Simulation summary

| crystal | space group | system | theory | remark | result | experiment |
|---|---|---|---|---|---|---|
| rhombohedral Y2GaInN4(11-20) surface | R-3m | t_film = 5.0 Å | DFT-r2SCAN | - | γ_surf 2.03 J m⁻² | - |
| tetragonal LuCu5 | I-4m2 | Zr(Lu), biaxial ε_∥ = -2% on (001), doping level 1/4 | DFT-PBEsol | - | a-axis lattice constant 4.776 Å; c-axis lattice parameter 6.951 Å; average distance from the dopant site to its 16 nearest neighbors 2.838 Å; ΔV_atom/V_atom -0.604 % | - |
| cubic V4GaS8(001) surface | F-43m | t_film = 9.8 Å | MACE-MPA-0 (machine-learned potential) | - | γ_surf 0.29 J m⁻² | - |
| rhombohedral ordered ZnS0.5Se0.5 | R3m | neutral v(Se), 28-atom supercell | PBE0@PBE | - | calculated max. energy gap near E_F 3.642 eV; calculated electronic gap between occupied and empty levels 3.642 eV | - |
| Al3GaP2As2 | R3m | - | GFN1-xTB (tight binding) | doubtful: the cell and its end members may not have kept one structure | E_mix (ref. Al2PAs and Ga2PAs, both R3m) -18.23 meV atom⁻¹ | - |
| HfSnMoS6 | - | two-dimensional structure | DFT-r2SCAN | - | ionisation energy 5.86 eV | - |
| tetragonal HfZrCu(100) surface | I4mm | t_film = 7.9 Å | DFT-PBE | - | calculated bandgap energy 0.00 eV | - |
| tetragonal SrTiO3 | I4/mcm | - | DFT-PBEsol | - | a-axis lattice constant 5.491 Å; c-axis lattice parameter 7.810 Å | a = 5.511, c = 7.796 Å (diffraction) |
| tetragonal Pb4HfZrTi2O12 | I4mm | - | DFT-PBE | doubtful | average electron effective mass 0.92 mₑ | - |
| inverse Heusler Mn2RuSi(110) surface | - | t_film = 4.0 Å | DFT-r2SCAN | - | work function 4.36 eV | - |
| TiOBr | Pmmn | sheet, 2 layers | DFT (LDA) | - | near-Fermi-level density of states (DOS, window half-width ≈ 0.2 eV) 0.470 states/eV per atom | - |
| diamond-cubic Ge | Fd-3m | - | WC | - | B_0 69 GPa | bulk modulus 75.2 GPa (diamond, 300 K) |
| L12 Ni3Ga(111) surface | - | t_film = 8.3 Å | DFT-PBE | - | γ_surf 1.58 J m⁻² | - |
| FeB-type YNi | Pnma | (010) surface, 8.1 Å film | revPBE | doubtful: it includes the strain energy of another functional's geometry | γ_surf 1.16 J m⁻² | - |
| Rb2BrI | P4/mmm | (110) surface, 10.6 Å film | DFT-PBEsol | - | avg. NN distance r_NN 3.466 Å; z_max − z_min of the slab's atomic positions 7.356 Å; separation of the closest pair of atoms 3.361 Å | - |
| wurtzite AlP(11-20) surface | - | t_film = 5.8 Å | DFT-PBEsol | - | EA 4.56 eV | - |
| monoclinic ordered MgS0.75Te0.25 | Pm | Bi(Te) (site 2 of 2), 1/4 substitution | DFT-r2SCAN | doubtful | net spin magnetization integrated over the cell 0.333 Bohr magnetons; maximum spin magnetic moment on a single atom 0.087 Bohr magnetons | - |
| β-Ga2O3 | C2/m | - | DFT (LDA) | - | calculated minimum direct band gap 1.929 eV | smallest direct gap 4.9 eV (β, ARPES) |
| hexagonal Mg7Ti | P-6m2 | Li(Mg) (site 1 of 3), 1/21 substitution | DFT-PBE | doubtful | net spin magnetization integrated over the cell 5.094 Bohr magnetons | - |
| orthorhombic GdY5 | Amm2 | - | DFT-PBEsol | - | magnetic moment per atom 1.29 Bohr magnetons per atom | - |
| SnGe | F-43m | - | DFT-PBE | - | a-axis lattice constant 6.210 Å; density ρ 5.306 g/cm³; avg. NN distance r_NN 2.689 Å; minimum interatomic distance excluding H atoms 2.689 Å | - |
| rocksalt RbH(110) surface | - | t_film = 12.6 Å | DFT-PBEsol | - | ionisation energy 3.16 eV | - |
| CaPdBr6 | R-3 | Ir substituting for Pd, 1 in 4 | DFT-r2SCAN | doubtful: it includes the strain energy of another functional's geometry | ΔE_sub -0.02 eV | - |
| Co | Fm-3m | - | DFT-r2SCAN | - | magnetic moment per atom 1.84 Bohr magnetons per atom | saturation moment per atom 1.7 μB (fcc, approximate value) |